As measured, Ag2MoO4 (Fd-3m) has a static permittivity of 8.08 (ceramic, microwave frequency, sintered at 450 °C).
Q: What does r2SCAN0 give for silver molybdate (Ag2MoO4) in Fd-3m, #227?
A: The static relative permittivity is 9.7.

Q: What does r2SCANh give for Hg3AsS4Br in P63mc, #186?
A: The calculated direct band gap is 2.61 eV.

Q: What does PBE0 give for C15 HfV2 in Fd-3m?
A: The spin moment at the V site is 1.73 μ_B.

When ZrRu (Pm-3m) is measured, a = 3.25 Å (diffraction).
Task: estimate the r2SCANh result for B2 ZrRu.
Answer: a 3.255 Å

Experiment gives CdSnP2 (I-42d) an electronic permittivity of 10 (chalcopyrite).
Q: What does revPBE+D3 give for cadmium tin phosphide chalcopyrite?
A: The high-frequency dielectric constant ε_∞ is 11.9.

Measurements on SrBi2O6 (P-31m) find a volume of 15.77 Å³/atom (diffraction).
Q: What does vdW-DF2 give for SrBi2O6 in P-31m?
A: The volume per atom is 17.4 Å³ per atom.

Experimentally, BaF2 (Fm-3m) has an electronic permittivity of 2.12 (295 K, infrared reflectivity).
Q: What does r2SCAN with spin-orbit coupling, by independent particles and with the shift to HSE06's gap give for cubic BaF2 in Fm-3m (on the r2SCAN structure)?
A: The high-frequency dielectric constant ε_∞ is 2.26.

Task: estimate the SCAN result for KB3O5 in P21/c.
Answer: a 9.246 Å, b lattice parameter 6.625 Å, lattice parameter c 20.996 Å and lattice angle β 94.57 °

Measurements on BiCuOSe (P4/nmm) find a bulk modulus of 83 GPa (powder, synchrotron XRD in diamond anvil cell).
Q: What does RPBE give for BiCuOSe in P4/nmm?
A: The bulk modulus B_0 is 67 GPa.

In the lab, FeSi2 (Cmce) shows a = 9.863, b = 7.791, c = 7.833 Å (diffraction, on the paper's own axes).
Q: What does B3LYP give for FeSi2 in Cmce?
A: The a is 9.938 Å, the b lattice parameter is 7.717 Å and the lattice parameter c is 7.822 Å.

In the lab, BaTe (Fm-3m) shows a volume of 42.62 Å³/atom (diffraction).
Task: estimate the LAK result for rocksalt barium telluride.
Answer: volume per atom 45.8 Å³ per atom

In experiments on PtS (P42/mmc), the formation enthalpy is -81.6 kJ/mol (cooperite).
Task: estimate the PET-MAD (a learned potential that was trained on r2SCAN), at its own relaxed structure and not DFT's result for tetragonal platinum(II) sulfide.
Answer: formation energy -0.54 eV per atom

Task: estimate the DFT-PBEsol result for mercury chromium sulfide (HgCr2S4) in Fd-3m, #227.
Answer: volume per atom 18.7 Å³ per atom

Task: estimate the DFT-PBEsol result for strontium copper oxychloride (Sr2CuO2Cl2) in I4/mmm, #139.
Answer: magnetic moment per atom 0.00 Bohr magnetons per atom

Experiment gives SrMgSnSe4 (orthorhombic) a band gap of 1.8 eV.
Task: estimate the HSE06+D3 result for SrMgSnSe4 in Fdd2, #43.
Answer: calculated bandgap 2.94 eV

Task: estimate the r2SCANh result for tarapacaite (potassium chromate) (remark: the highest polar mode's).
Answer: zone-centre transverse optical phonon frequency 995 cm^-1

Q: What does AM05 give for CsCl-type PdAl?
A: The volume per atom is 14.1 Å³ per atom.

In the lab, CuCl (F-43m) shows a static permittivity of 10 (293 K, at 3 MHz).
Task: estimate the r2SCANh result for zincblende copper(I) chloride in F-43m, #216.
Answer: static relative permittivity 6.3

Measurements on Ca2Ge (P63mc) find a volume of 31.39 Å³/atom (diffraction).
Q: What does vdW-DF2 give for orthorhombic dicalcium germanide?
A: The volume per atom is 29.1 Å³ per atom.

As measured, CdGeP2 (I-42d) has a static permittivity of 12.02 (chalcopyrite).
Task: estimate the revPBE+D3 result for chalcopyrite CdGeP2 in I-42d.
Answer: static relative permittivity 14.0

Task: estimate the B3LYP result for lead chlorophosphate (Pb5(PO4)3Cl) in P63/m, #176.
Answer: formation energy -2.00 eV per atom

When PtS2 (P-3m1) is measured, the band gap is 0.95 eV.
Task: estimate the r2SCANh result for 1T-PtS2 in P-3m1.
Answer: calculated bandgap 1.89 eV

In the lab, PbSO4 (Pnma) shows a formation enthalpy of -919.94 kJ/mol (anglesite, 298 K).
Task: estimate the optB86b-vdW result for anglesite (PbSO4) in Pnma.
Answer: formation energy -1.55 eV per atom

Task: estimate the AFQMC result for dolomite calcium magnesium carbonate (on the r2SCAN structure).
Answer: energy required to separate the solid into free neutral atoms 5.84 eV per atom

Experimentally, Ba5Nb4O15 (P-3m1) has a band gap of 3.8 eV.
Q: What does an optimally tuned hybrid with spin-orbit coupling give for hexagonal perovskite Ba5Nb4O15 (on the r2SCAN structure)?
A: The calculated bandgap is 4.65 eV.

In the lab, CePO4 (P21/c) shows a bulk modulus of 121 GPa (polycrystal).
Task: estimate the HSEsol result for monazite cerium phosphate.
Answer: bulk modulus B_0 124 GPa

Experiment gives CeO2 (Fm-3m) a C44 of 60 GPa (Brillouin scattering).
Q: What does r2SCAN+rVV10 give for cubic ceria?
A: The single-crystal elastic constant C33 is 370 GPa, the single-crystal elastic constant C44 is 58.5 GPa and the single-crystal elastic constant C66 is 58.5 GPa.

When Ca3Cr2Si3O12 (Ia-3d) is measured, the C44 is 84 GPa (uvarovite, garnet, single crystal, 298 K).
Q: What does BLYP give for Ca3Cr2Si3O12 in Ia-3d, #230?
A: The single-crystal elastic constant C33 is 265 GPa, the single-crystal elastic constant C44 is 76.5 GPa and the single-crystal elastic constant C66 is 76.5 GPa.

When EuSe (Fm-3m) is measured, the C11 is 116 GPa (cubic, 77 K) and the C12 is 12 GPa (cubic, 77 K).
Q: What does r2SCAN+rVV10 give for rock-salt EuSe in Fm-3m?
A: The effective isotropic shear modulus μ is 35.6 GPa, the isotropic Young's modulus is 86.2 GPa, the Poisson's ratio of a randomly oriented polycrystal is 0.210, the single-crystal elastic constant C11 is 132 GPa, the single-crystal elastic constant C12 is 8.3 GPa and the single-crystal elastic constant C13 is 8.3 GPa.

Q: What does DFT-PBEsol give for cadmium chloride (CdCl2) in R-3m, #166 (remark: without LO-TO splitting)?
A: The maximum zone-center phonon frequency (no LO-TO splitting) is 217 cm^-1.

Measurements on BaWO4 (I41/a) find a = 5.63, c = 12.73 Å (H0_4 type).
Q: What does DFT-r2SCAN give for tetragonal barium tungstate?
A: The a is 5.644 Å and the lattice parameter c is 12.687 Å.

As measured, Ca5(PO4)3F (P63/m) has a formation enthalpy of -1640.7 kcal/mol (fluoroapatite, 298 K, oxide melt calorimetry).
Task: estimate the optB86b-vdW result for fluorapatite (calcium fluoride phosphate).
Answer: formation energy -3.17 eV per atom